K7CaY2B15O30 (R32): calculated and measured properties

Volume. Calculations give 13.86 Å³/atom with r2SCAN. In the lab it is 13.71 Å³/atom (296 K, diffraction).